Ni4Pd5 in I4/mmm was studied in DFT (r2SCAN), where its maximum local magnetic moment equals 0.99 μB, its μ_0M_s equals 0.49 T, its Fermi-level spin polarization magnitude equals 80 % and its E(lowest non-FM order) − E(FM) equals 62 meV per magnetic atom. CaGe3Se4 in P1 was studied in B3LYP, where its total (electronic + ionic) dielectric constant equals 22. Within DFT (r2SCAN), Co4Mn19S14 in P-4m2 is found to have a theoretical density of 4.10 g cm⁻³, an energy relative to the most stable decomposition products of 68 meV per atom, a cohesive energy of 4.12 eV atom⁻¹ and a density of states at the Fermi energy of 0.03 per eV per atom. Within DFT (r2SCAN), NaAlI4 in Pnna is found to have a V/N of 43 Å3/atom. Experiment gives NaAlI4 (Pnma) a volume of 41.29 Å³/atom (diffraction). Within r2SCAN with the gap of HSE06, with independent particles, tetragonal lead(II) titanate in P4mm is found to have a k_film(633 nm) of 0.00 and a refractive index n of the film at 633 nm of 2.45. The (010) surface of MgCd3Sb8 in C222 was studied in r2SCAN+rVV10, where its surface energy per unit area equals 0.5 J/m^2. Within r2SCAN, of the electrons alone, at long wavelengths, Ba3SiO in P63/m is found to have an optical anisotropy Δn of 0.556 and a refractive index n of 3.464. PdSi12As6 in R-3 was studied in DFT (r2SCAN), where its modulus of elasticity in shear equals 30 GPa and its Young's modulus equals 78.3 GPa. FeAlF5 in Immm was studied in r2SCAN+U, where its magnetization M equals 0.0 μB/atom. Within DFT (r2SCAN), Fe3Rh2Ir3 (102) in P4/mmm is found to have a surface energy per unit area of 2.5 J/m^2. MoOs3B4 in P-6m2 was studied in time-dependent r2SCAN, where its main EELS peak energy (TDDFT) equals 28.3 eV. In2GaO4 in Fd-3m was studied in DFT (r2SCAN), where its theoretical density equals 6.65 g cm⁻³, its energy relative to the most stable decomposition products equals 212 meV per atom, its cohesive energy equals 4.35 eV atom⁻¹ and its density of states at the Fermi energy equals 0.19 per eV per atom. In4AsP3 in P-43m was studied in r2SCAN+rVV10, where its theoretical density equals 4.98 g cm⁻³, its energy relative to the most stable decomposition products equals 4 meV per atom and its cohesive energy equals 3.38 eV atom⁻¹. Cs6GaSb3 in P21/m was studied in DFT (r2SCAN), where its Vzz(Ga) equals 13.24 10²¹ V/m², its Ga quadrupolar asymmetry parameter ηQ equals 0.12, its ⁶⁹Ga NQR frequency equals 27.44 MHz and its Ga-69 QCC equals 54.73 MHz. Within hybrid DFT (HSE06), Bi3SbO7 in P-1 is found to have a calculated Eg^dir of 3.61 eV. When it is measured, the band gap is 2.71 eV (powder, UV-vis diffuse reflectance). Within DFT (r2SCAN), CsHgSbTe3 in Pmn21 is found to have a V/N of 43 Å3/atom. zircon-type yttrium orthoarsenate (wavelength: 193, thickness: 1000, diameter: 30, bias: 2, gap: HSE06, bands: semilocal) was studied in a photodiode's simulation (drift-diffusion, with HSE06's gap and AMSET on r2SCAN's bands), where its bandwidth (BW) as a photodiode equals 1.48 GHz, its quantum efficiency η at λ = 193 nm equals 1 %, its bandwidth × quantum efficiency equals 0.02 GHz and its saturation photocurrent density equals 606.5 A/cm². Ba2Pd in P-3m1 was studied in DFT (r2SCAN), where its width of the hyperbolic energy window equals 0.00 eV, its chroma C* equals 15, its L* equals 72, its CIELAB a* equals -2, its b* equals 15 and its smallest eigenvalue of the plasma frequency tensor equals 2.29 eV. Within DFT (r2SCAN), CsBa2GeO4F (301) in I4/mcm is found to have a surface energy per unit area of 0.7 J/m^2. Within r2SCAN+rVV10, Sr2LaO3 in C2/m is found to have an absolute reflectance anisotropy between polarizations at 633 nm of 24 points, an average interband ε2 from 800 to 2500 nm of 13.4, a mean absorption cross section per unit volume of a small sphere in water at wavelengths from 700 to 1350 nm of 24.4 μm² per μm³ and a mean absorption cross section per unit volume of a small sphere in water at wavelengths from 400 to 700 nm of 19.0 μm² per μm³. Cs6ZnTl6Ge6 in R-3m was studied in hybrid DFT (HSE06), where its maximum directional lattice thermal conductivity κ_lat at room temperature (BTE with HSE06 force constants) equals 0.20 W/m-K. MgSnP2 in P-4m2 was studied in DFT (r2SCAN), where its calculated Eg^dir equals 0.98 eV. Within DFT (r2SCAN), Ti2V2W3Zn in P4mm is found to have a theoretical density of 11.16 g cm⁻³, a cohesive energy of 5.60 eV atom⁻¹ and a density of states at the Fermi energy of 0.875 per eV per atom. Pb2Se11 (100) in P21212 was studied in r2SCAN+rVV10, where its surface energy per unit area equals 0.2 J/m^2. Within hybrid DFT (HSE06), MgP4Te in P21 is found to have a calculated Eg of 0.7 eV. Within DFT (r2SCAN), ScAlTiO5 in Amm2 is found to have a total (electronic + ionic) dielectric constant of 16. SrAl2As2 in P63/mmc was studied in DFT (r2SCAN), where its modulus of elasticity in shear equals 43 GPa and its Young's modulus equals 104 GPa. LiVO3 (lithium metavanadate) in Cc was studied in DFT (r2SCAN), where its ε∞ equals 2.83, its wavenumber of the lowest optical phonon at the Γ point equals 86 cm⁻¹ and its top of the phonon spectrum at Γ with the LO–TO correction applied equals 1071 cm⁻¹. Within Boltzmann equation in r2SCAN+U, AlWOF5 in I4/m (temperature: 300) is found to have a r2SCAN+U average phonon linewidth-to-frequency ratio at room temperature of 3.0 % and an off-diagonal share of the phonon thermal conductivity at room temperature in an r2SCAN+U BTE calculation of 7.54 %. Nb2Ru6B (331) in Fm-3m was studied in DFT (r2SCAN), where its workfunction equals 4.5 eV. GeOCl2 in Pna21 was studied in hybrid DFT (HSE06), where its calculated Eg equals 5.9 eV. NdDyBiO4Br in P4mm was studied in DFT (r2SCAN), where its bulk modulus B0 equals 59 GPa.